Simulation summary

With DFT-PBE, we obtain for hexagonal CsMgCl3 [P63/mmc] (+1% biaxial strain in the (0001) plane) a calculated band gap of 5.06 eV. Measurements on unstrained CsMgCl3 (P63/mmc) find a band gap of 8.5 eV.
With HSE06@PBE, we obtain for Sb2Se2Te [R3m] ((0001) biaxial strain, ε = -1%) (remark: doubtful: the step to a band edge, which was taken from another method's bands, may not hold here) a calculated band gap of 0.27 eV.
With GW (G₀W₀@PBE), we obtain for rutile tin dioxide [P42/mnm] ((001) biaxial strain, ε = +1%) a calculated band gap of 1.64 eV. When unstrained SnO2 (P42/mnm) is measured, the band gap is 3.3 eV (powder, diffuse-reflectance absorption edge).
Calculations on WMo3S4Se4 [P3m1] with PBE+D3(BJ) yield a calculated band gap of 0.49 eV.
Calculations on Cd3B2Ge3C2 [P-6m2] with r²SCAN+rVV10 yield a calculated band gap of 0.00 eV.
With PBE+D3(BJ), we obtain for ordered Sb2S1.5Se1.5 [Pm] (under biaxial strain of +2.4% in the (001) plane, other dimensions fixed) a calculated band gap of 0.89 eV. In the lab, Sb2S1.5Se1.5 (alloy, Pnma) shows a band gap of 1.33 eV (nanostructure, optical absorption).
With DFT-PBE, we obtain for TiCoSi [P-62m] a calculated band gap of 0.00 eV.
With PBE+D3, we obtain for a sheet of AsP (-0.75% biaxial strain in its plane) a calculated band gap of 0.46 eV.
Calculations on MnSi2O5 [C2/c] (AFM, alternating (001) planes) with PBE0 yield a calculated band gap of 5.90 eV.
With optB88-vdW, we obtain for B1 silicon carbide a calculated band gap of 0.00 eV. Experimentally, SiC (phase not stated) has a band gap of 3.2 eV.
With DFT-PBEsol, we obtain for FeCo2Cu [P4/mmm] a calculated band gap of 0.00 eV.
With hybrid DFT (HSE06), we obtain for Ti2CS2 [I4/mmm] (in the Hf2CS2 lattice) a calculated band gap of 0.00 eV.
With GLLB-SC, we obtain for a 2D form of SnSSe a calculated band gap of 1.81 eV.
With hybrid DFT (HSE06), we obtain for Ge2BiSbTe5 [Cm] (under biaxial strain of -2.25% in the (001) plane, other dimensions fixed) a calculated band gap of 0.28 eV.
With DFT-PBE, we obtain for SrCdF4 [R-3m] (external pressure of 4 GPa) a calculated band gap of 4.40 eV.
With DFT-PBEsol, we obtain for Y4AsPSe3 [P-6m2] a calculated band gap of 0.00 eV.
Calculations on AgFeC2O6 [R-3] (-3% uniaxial strain along [0001]) with DFT (r2SCAN) (remark: not the ground state) yield a calculated band gap of 0.79 eV.
Calculations on PbCdTe2 [P-6m2] (external pressure of 1.5 GPa) with revTPSS yield a calculated band gap of 0.00 eV.
With PBE0@PBE, we obtain for WMoS3Se [Cm] (shear strain of +4.5% between the [001] and [010] directions) a calculated band gap of 2.11 eV.
Calculations on Ag2GaAlO4 [C2/m] (at 5 GPa) with HSE06@PBE yield a calculated band gap of 1.78 eV.
With DFT-PBE, we obtain for CsCl-type RuSi [Pm-3m] (at 12 GPa) a calculated band gap of 0.00 eV. As measured, RuSi (P213) at ambient pressure has a band gap of 0.31 eV (activated resistivity).
Calculations on PtPdNi2Si4 [Pm] ((010) biaxial strain, ε = +2%) with LAK yield a calculated band gap of 0.00 eV.
Calculations on sinoite (disilicon dinitride oxide) ((010) biaxial strain, ε = -2.4%) with DFT (r2SCAN) yield a calculated band gap of 5.87 eV.
Calculations on Ba2ZrTiO6 [P4/mmm] ((110) biaxial strain, ε = +3%) with PBE0 yield a calculated band gap of 4.11 eV. In experiments on unstrained Ba2ZrTiO6 (alloy, Pm-3m), the band gap is 3.3 eV (diffuse reflectance).